First-principles data

Ti3Sb(1 0 1) slab (I4/mcm, no. 140), 7.0 Å film / LDA / calculated band gap E_g: 0.00 eV [experimental value: bulk Ti3Sb (Pm-3n): band gap 0 eV (a metal, no gap)]